We ran r²SCAN on Sc2CoRh [P4/mmm] and found that its cell volume per atom is 16.1 Å³/atom.
We ran r²SCAN on KAuP2 [C2/c] and found that its cell volume per atom is 24.2 Å³/atom.
When Pd2CaGe2 [P4/nmm, tetragonal] is calculated with r²SCAN, the cell volume per atom is 18.8 Å³/atom.
We ran r²SCAN on Pt2Rh8Mn [C2/m, monoclinic] and found that its cell volume per atom is 14.0 Å³/atom.
We ran r2SCAN+U on Cu3NiO6H6Br2 [R-3m, rhombohedral] and found that its cell volume per atom is 11.0 Å³/atom.
Experimentally, C4S6 (P21/c) has a volume of 19.62 Å³/atom (293 K, diffraction). When C4S6 [P21/c, monoclinic] is calculated with r2SCAN+rVV10, the cell volume per atom is 19.0 Å³/atom.
Measurements on C11H12FIN4O3 (P1) find a volume of 10.30 Å³/atom (293 K, diffraction). We ran r2SCAN+rVV10 on C11H12FIN4O3 [P1, triclinic] and found that its cell volume per atom is 9.7 Å³/atom.
When RuC3O3Br2 [C2/m, monoclinic] is calculated with r2SCAN+rVV10, the cell volume per atom is 18.9 Å³/atom.
As measured, Ba2GeSb4S10 (P42/mbc) has a volume of 25.66 Å³/atom (293 K, diffraction). When Ba2GeSb4S10 [P42/mbc, tetragonal] is calculated with r2SCAN+rVV10, the cell volume per atom is 25.9 Å³/atom.
We ran r2SCAN+rVV10 on Mn2Tl2SbSe6 [C2/m, monoclinic] and found that its cell volume per atom is 25.6 Å³/atom.
When CrRaS3 [P63/mmc, hexagonal] is calculated with r²SCAN, the cell volume per atom is 23.1 Å³/atom.
When ScTlFr2F6 [Fm-3m, cubic] is calculated with r²SCAN, the cell volume per atom is 21.0 Å³/atom.